Volume: theory against experiment

GaSe (P63mc): calculated: PBE 28.69 Å³/atom | expt.: 24.41 Å³/atom (diffraction)
CsRe3Se4Br2 (P21/c): calculated: r2SCAN+rVV10 27.51 Å³/atom | expt.: 27.45 Å³/atom (diffraction)
Rb2SeCl6 (Fm-3m): calculated: HSE06 29.49 Å³/atom; PBEsol 27.51 Å³/atom; LDA 24.36 Å³/atom | expt.: 27.59 Å³/atom (diffraction)
CeBe13 (Fm-3c): calculated: r2SCAN 9.77 Å³/atom | expt.: 9.97 Å³/atom (100 K, diffraction)
half-Heusler YNiSb: calculated: HSE06 21.01 Å³/atom; r2SCAN 21.14 Å³/atom; PBEsol 20.55 Å³/atom | expt.: 20.96 Å³/atom (diffraction)
cubic K2SiF6 (Fm-3m): calculated: PBE 15.66 Å³/atom; HSE06 15.29 Å³/atom; PBE0 15.28 Å³/atom | expt.: 14.95 Å³/atom (298 K, diffraction); 14.47 Å³/atom (diffraction); 14.99 Å³/atom (diffraction)
AgPb2Br5 (C2/c): calculated: PBEsol 28.32 Å³/atom; PBE 30.86 Å³/atom; r2SCAN 29.79 Å³/atom | expt.: 29.22 Å³/atom (diffraction)
Ca2CrN3 (P-1): calculated: PBE 13.83 Å³/atom; r2SCAN 13.57 Å³/atom; LDA 12.99 Å³/atom | expt.: 13.78 Å³/atom (173 K, diffraction)
RhAs3 (Im-3): calculated: r2SCAN 19.19 Å³/atom; PBE 19.63 Å³/atom; HSE06 18.89 Å³/atom | expt.: 18.86 Å³/atom (diffraction)
CrTa2O6 (P21/c): calculated: r2SCAN+U 11.62 Å³/atom; r2SCAN+U+rVV10 11.5 Å³/atom | expt.: 11.64 Å³/atom (diffraction)
AgC2S2O6F6 (P-1): calculated: rVV10 13.77 Å³/atom; r2SCAN+rVV10 13.15 Å³/atom; HSE06+D3(BJ) 14.01 Å³/atom | expt.: 13.86 Å³/atom (293 K, diffraction)
tolbachite (CuCl2): calculated: PBE 27.94 Å³/atom; r2SCAN 22.86 Å³/atom; PBE0 26.58 Å³/atom | expt.: 21.92 Å³/atom (diffraction)